Calculated properties

We ran HSE on Sn2(PO4)Cl (Ama2) and found that its calculated direct band gap is 3.54 eV.

When Ca3GaP3 (Pnma) is calculated with r²SCAN+rVV10, the enthalpy of formation is -1.2 eV per atom.

We ran r²SCAN on Fe4O5 (Cmcm) and found that its density is 5.75 g/cm^3, its E_hull (compound itself excluded from the hull) is 96 meV atom⁻¹, its atomisation energy per atom is 5.15 eV per atom and its N(EF) is 0.23 per eV per atom.

We ran r²SCAN on LaCo2Al2 (I4/mmm) and found that its average volume per atom is 17 Å3/atom.

We ran r²SCAN+D4 on (H3O)Cl3 (R3m) and found that its density is 1.34 g/cm^3 and its E_hull (compound itself excluded from the hull) is 37 meV atom⁻¹.

We ran r²SCAN+rVV10 on YAsTe (Pnma) and found that its enthalpy of formation is -1.4 eV per atom.

We ran r²SCAN+rVV10 on SrZnNF (P4/nmm) and found that its density is 5.52 g/cm^3, its E_hull (compound itself excluded from the hull) is 112 meV atom⁻¹ and its atomisation energy per atom is 4.13 eV per atom.

We ran GGA-PBE on YRhPtSi2 (P4/nmm) and found that its density is 8.66 g/cm^3, its E_hull (compound itself excluded from the hull) is -15 meV atom⁻¹, its atomisation energy per atom is 6.04 eV per atom and its N(EF) is 0.33 per eV per atom.

When layered lithium cobalt oxide is calculated with a Pourbaix diagram (r²SCAN+U, with tabulated energies of ions and oxides), the maximum percentage of non-O, non-H atoms lost to dissolution or gas evolution at pH 14 from 0.6 to 1.5 V is 100 %, the V(O-containing solid products)/V(parent) at maximum ΔG_pbx over 0.6 to 1.5 V, pH 14 is 0.0 and the largest thermodynamic driving force for aqueous decomposition at pH 14 over the 0.6 to 1.5 V potential window is 0.08 eV per atom.

When LaAcCl6 (P-3) is calculated with HSE, the calculated direct band gap is 5.99 eV.

We ran optB86b-vdW on Hg3Te2Br2 (C2) and found that its density is 7.32 g/cm^3 and its E_hull (compound itself excluded from the hull) is 26 meV atom⁻¹. Experimentally, Hg3Te2Br2 (cubic, I213) has a density of 7.59 g/cm³ (calculated from X-ray cell).

We ran r²SCAN on Cs2MgSn (Cmcm) and found that its density is 3.76 g/cm^3, its E_hull (compound itself excluded from the hull) is 34 meV atom⁻¹ and its atomisation energy per atom is 1.80 eV per atom.